First-principles data

crystal, symmetry, system, theory, remark, result, experiment
B1 magnesium oxide, -, pair made of a substitutional nitrogen impurity at the oxygen site and a vacant magnesium site (N_O–Va_Mg), PBE0, N_O–v_Mg can rearrange into a lower defect, E_bind for (N_O–Va_Mg)⁺ formed from N_O⁺ + Va_Mg⁰ (> 0 is attractive) 3.71 eV; E_bind for (N_O–Va_Mg)⁻ formed from N_O⁺ + Va_Mg²⁻ (> 0 is attractive) 1.50 eV; E_bind for (N_O–Va_Mg)²⁻ formed from N_O⁰ + Va_Mg²⁻ (> 0 is attractive) 0.31 eV; E_bind for (N_O–Va_Mg)³⁻ formed from N_O⁻ + Va_Mg²⁻ (> 0 is attractive) -1.63 eV, -
2H-molybdenum disulfide, -, "lithium at an interstitial site (Liᵢ), defect formation energy minimized over growth conditions", r2SCAN+rVV10 with HSE06 band edges, -, formation energy at the VBM for charge state +1 -0.27 eV; formation energy at the VBM for charge state 0 1.11 eV, -
vanadium dioxide(M2), -, -, r2SCAN+U, -, calculated bandgap energy 0.45 eV, "band gap = 0.6 eV (give or take 0.1, in a phase that strain holds, at an unstated temperature, by infrared spectroscopy and ellipsometry, on a twinned crystal)"
AgMg₂GaS₄, "I-42m, no. 121", "(1 1 0) face, top layer AgGaS₂, then S, from the bulk band edges", r2SCAN meta-GGA, -, electron affinity 3.88 eV, -
ordered Ga₀.₂₅Al₀.₇₅N, "Pmn2₁, no. 31", "nitrogen-on-gallium antisite (N_Ga), defect formation energy minimized over growth conditions", r2SCAN with HSE06 band edges, -, formation energy at the VBM for charge state +2 6.14 eV; formation energy at the VBM for charge state +1 7.16 eV; formation energy at the VBM for charge state 0 9.46 eV; formation energy at the VBM for charge state -1 11.91 eV; formation energy at the VBM for charge state -3 19.31 eV; formation energy at the VBM for charge state -4 24.32 eV, -
NbRh, "P2/m, no. 10", "(1 0 -1) face, top layer a half layer of Nb, then Rh", r2SCAN meta-GGA, -, work function Φ 4.39 eV, -
Mg5SeS4, I4/mmm, "(110) surface, ending in Mg5SeS4 over Mg5SeS4, from the bulk band edges", HSE06 hybrid DFT, -, IP 5.80 eV, -
Zn2OS, I-42d, "S vacancy, in the growth that favours it most", r2SCAN with HSE06 band edges, further charges may be stable, formation energy at the VBM for charge state +2 -2.10 eV; formation energy at the VBM for charge state +1 0.03 eV; formation energy at the VBM for charge state 0 1.65 eV, -
Al4C2SeS, I-4, C on S's site, r2SCAN with HSE06 band edges, -, (0/-) acceptor level above the valence band 0.32 eV; (0/-) acceptor level below the conduction band 1.97 eV; (-/2-) double acceptor level above the valence band 1.56 eV; (-/2-) double acceptor level below the conduction band 0.73 eV, -
HfPdGa, "P-62c, no. 190", "(11-22) face, top layer Pd, then Ga", r2SCAN meta-GGA, -, work function Φ 4.42 eV, -
Ba₄Zr₃O₁₀, "I4/mmm, no. 139", "substitutional potassium impurity at the barium site (K_Ba), on the 4e position, fractional coordinates 0, 0, 0.3", DD-RSH-CAM, -, (+/0) donor level above the valence band 1.40 eV; (+/0) donor level below the conduction band 4.50 eV; (0/-) acceptor level above the valence band 1.61 eV; (0/-) acceptor level below the conduction band 4.29 eV, -
monoclinic gallium oxide, -, pair made of a substitutional carbon impurity at the oxygen site and a substitutional magnesium impurity at the gallium site (C_O–Mg_Ga), r2SCAN meta-GGA, the host may rearrange around C_O–Mg_Ga(+1), (2+/+) double donor level above the valence band 1.48 eV; (+/0) donor level above the valence band 2.13 eV, -
In3GaP4, P-43m, P on In's site, r2SCAN with HSE06 band edges, -, (2+/+) double donor level above the valence band 0.95 eV; (2+/+) double donor level below the conduction band 0.62 eV; (+/0) donor level above the valence band 1.17 eV; (+/0) donor level below the conduction band 0.40 eV, -
alpha-gallium nitride, -, pair made of a substitutional carbon impurity at the nitrogen site and a vacant gallium site (C_N–Va_Ga), HSE06 hybrid DFT, C_N–v_Ga(+4) can rearrange into a lower defect; C_N–v_Ga can rearrange into a lower defect; the host may rearrange around C_N(+3), "E_bind for p-type limit, EF = Ev (> 0 is attractive) 6.10 eV", -
HfCoP, Pnma, "(100) surface, ending in P over Co", r2SCAN meta-GGA, -, work function Φ 4.67 eV, -
wurtzite zinc oxide, -, "aluminum interstitial migration, +3 charge state", RPA+ on r2SCAN's orbitals, "In r2SCAN a form with the displaced host atom further from the guest, or the host further rearranged, lies up to 0.3 eV below the lowest compact form; this method missed its lab check", migration energy barrier Em within the (0 0 1) plane 1.70 eV, -